First-principles data

| crystal | symmetry | case | observed | method | remark | result |
|---|---|---|---|---|---|---|
| Ba₃P | P6₃/mcm | - | - | MACE-MPA-0 (machine-learned potential) | - | volume 56 Å³/atom |
| HfN | P63/mmc | - | HfN (Fm-3m): bulk modulus = 260 GPa | PBEsol | - | bulk modulus 280 GPa |
| BiSbSeTe2 | C2/m | -3% biaxial strain in the (100) plane | - | PBE+D3 | - | volume 32 Å³/atom |
| w-InN | - | - | C12 = 104 GPa (wurtzite, 300 K); InN (P63mc): C11 = 225 GPa (film, grazing-incidence inelastic x-ray scattering), C13 = 108 GPa (film, grazing-incidence inelastic x-ray scattering), C33 = 265 GPa (film, grazing-incidence inelastic x-ray scattering) | GFN1-xTB (tight binding) | - | shear modulus (Hill average) 28.56 GPa; Young's modulus (Hill average) 76.25 GPa; elastic constant C11 118.8 GPa; elastic constant C12 56.99 GPa; elastic constant C13 52.35 GPa; elastic constant C33 131.1 GPa |
| InAlO₃ | Pm-3m | - | - | RPBE | - | density of states within about 0.2 eV of the Fermi level 0.268 states/eV per atom |
| ZrTi₃Si₄ | Pm | - | - | LDA | - | density of states within about 0.2 eV of the Fermi level 0.306 states/eV per atom |
| Mo3ReS8 | Imm2 | - | - | vdW-DF2 | - | density of states within about 0.4 eV of the Fermi level 0.281 states/eV per atom |
| tetragonal BaTiO₃ | P4mm | - | volume = 12.81 Å³/atom (298 K, diffraction) | PBE | - | volume 14 Å³/atom |
| Pb₂Zn₂SeSTe₂ | P3m1 | - | - | PBEsol | - | calculated smallest direct gap 1.273 eV |
| NiPtGeSi | Pm | - | - | PBE | - | energy of formation -0.5 eV/atom |
| altaite (PbTe) | - | - | smallest direct gap = 0.32 eV (rocksalt, 300 K, direct) | PW91 | - | calculated smallest direct gap 0.822 eV |
| InGaScN₃ | I4mm | - | - | PBE | - | energy of formation -0.4 eV/atom |
| hcp Fe | - | +2.25% shear, axes [1-100] and [11-20] | - | RPBE | - | density of states within about 0.2 eV of the Fermi level 1.325 states/eV per atom; mean Fermi velocity 3.440 10⁵ m/s; energy relative to the unstrained cell 2.856 meV/atom; shear stress 3.840 GPa |
| L12 Pt₃Zn | Pm-3m | - | volume = 14.75 Å³/atom (diffraction) | r2SCAN | - | volume 15 Å³/atom |
| FeTaTe₄ | P2/m | - | - | rev-vdW-DF2 | - | net moment 0.1 μB/atom |
| AuAg₂Pb₂ | Cmce | - | - | PBEsol | - | density 12.37 g/cm³; mean distance to the nearest neighbour 2.856 Å; lattice constant a 10.42 Å; lattice constant b 8.273 Å; lattice constant c 5.154 Å; mean distance from the Pb site to its 9 nearest neighbours 3.190 Å |
| InGa₂Al₃N₆ | Cm | +2.4% equibiaxial strain in (010), other strain components zero | - | PBE | doubtful | hole mass (harmonic mean over directions) 0.594 m_e |
| Hf₂GeSiO₈ | I-4 | - | - | PBE | - | density 7.932 g/cm³; mean distance to the nearest neighbour 1.798 Å; lattice constant a 4.819 Å; lattice constant c 10.56 Å; mean distance from the Hf site to its first shell of neighbours 2.167 Å |
| KBiZr₂O₆ | Fm-3m | - | - | PBE | - | energy of formation -2.4 eV/atom |
| W₂ReMoO₈ | - | 2D sheet, ε_biax = +0.75% in plane | - | LDA | - | work function 5.2 eV |
| wurtzite SiC | - | -0.75% [11-20] uniaxial strain | unstrained SiC (α, P63mc): electron mass = 0.6 m_e (averaged effective mass) | GFN1-xTB (tight binding) | - | mean electron mass 0.55 m_e |
| InCuBr₃ | P2₁/c | - | - | PET-OMat-S (machine-learned potential) | - | bulk modulus 9 GPa |
| La2ScIn9 | P-3m1 | - | - | PBEsol | - | lattice constant a 6.552 Å; lattice constant c 8.009 Å; density 7.563 g/cm³; mean distance to the nearest neighbour 3.197 Å; shortest distance from In to its first shell of neighbours 3.170 Å; longest distance from In to its first shell of neighbours 3.412 Å |
| orthorhombic tridymite (SiO₂) | C222₁ | -2.4% equibiaxial strain in (001) | SiO2 (C2221): a = 5.034, b = 8.755, c = 8.212 Å (diffraction, on the paper's own axes); unstrained SiO2 (α-tridymite, C2221): density = 2.26 g/cm³ | PBE | - | lattice constant a 4.927 Å; lattice constant b 8.709 Å; lattice constant c 8.392 Å; density 2.216 g/cm³; mean distance to the nearest neighbour 1.620 Å; shortest distance from Si to its first shell of neighbours 1.615 Å |